DFT results

SrAl12O19 in P63/mmc was studied in an optimally tuned hybrid with spin-orbit coupling, where its calculated VBM–CBM gap equals 8.19 eV. Experimentally, it has a band gap of 7.6 eV (magnetoplumbite, approximate).

Within DFT-HSE06, F2 Mg1 in #62 is found to have a calculated VBM–CBM gap of 9.27 eV. In the lab, F2 Mg1 (P42/mnm) shows a band gap of 12.0 eV.

ordered Zr0.25Ti0.75N in #221 was studied in DFT-HSE06, where its calculated VBM–CBM gap equals 0.00 eV.

Within DFT-r2SCAN, Nb3 Tl1 W2 in #63 is found to have a calculated VBM–CBM gap of 0.00 eV.

O4 Ti1 Tl4 in #82 was studied in DFT-HSE06, where its calculated VBM–CBM gap equals 2.46 eV.

ScRhTe in F-43m was studied in r2SCANh, where its calculated VBM–CBM gap equals 1.23 eV.

Within an optimally tuned hybrid with spin-orbit coupling, β-Cd3TeO6 is found to have a calculated VBM–CBM gap of 3.02 eV.

Within r2SCANh, Cd15 Ge8 P32 Pd1 Si8 in #81 is found to have a calculated VBM–CBM gap of 0.74 eV.

Li31MnO8SCl15 in P4mm was studied in DFT-HSE06, where its calculated VBM–CBM gap equals 4.61 eV.

Within r2SCAN+rVV10, Ga1 Sb2 in #160 is found to have a calculated VBM–CBM gap of 0.07 eV.

O6 Sr2 Te1 Zn1 in #14 was studied in DFT-r2SCAN, where its calculated VBM–CBM gap equals 2.45 eV. Experiment gives O6 Sr2 Te1 Zn1 (C2/m) a band gap of 4.14 eV (powder, 298 K, diffuse reflectance).

Bi2 O3 in #195 was studied in DFT-HSE06, where its calculated VBM–CBM gap equals 3.07 eV. Experiment gives Bi2 O3 (tetragonal) a band gap of 2.78 eV.

O16 Ti1 V7 in #6 was studied in DFT-r2SCAN, where its calculated VBM–CBM gap equals 0.00 eV.

HgBeO2 in I-4m2 was studied in DD-r2SCANH with spin-orbit coupling, where its calculated VBM–CBM gap equals 2.51 eV.

Bi3 O6 Y1 in #146 was studied in DFT-r2SCAN, where its calculated VBM–CBM gap equals 3.00 eV.

KSrCaNF2 in P21/m was studied in DFT-r2SCAN, where its calculated VBM–CBM gap equals 1.80 eV.

Ag1 Br6 Cl5 Ga6 in #1 was studied in evGW0, where its calculated VBM–CBM gap equals 3.93 eV.

Within DFT-HSE06, PmI3 in P63/mmc (remark: 4f levels left out) is found to have a calculated VBM–CBM gap of 2.68 eV.

NaSrZnSiC6 in R3m was studied in DFT-r2SCAN, where its calculated VBM–CBM gap equals 0.00 eV.

Hf1 In1 Li1 S6 Zr1 in #15 was studied in r2SCAN+rVV10, where its calculated VBM–CBM gap equals 1.55 eV.

Mg1 O4 Si1 Zn1 in #62 was studied in DFT-r2SCAN, where its calculated VBM–CBM gap equals 4.34 eV.

Within DFT-HSE06, Ac1 N3 W1 in #161 is found to have a calculated VBM–CBM gap of 1.85 eV.

Ge1 S3 Si1 in #14 was studied in G0W0 with spin-orbit coupling, where its calculated VBM–CBM gap equals 3.31 eV.

Within DFT-r2SCAN, Al8 Sc1 Th3 in #191 is found to have a calculated VBM–CBM gap of 0.00 eV.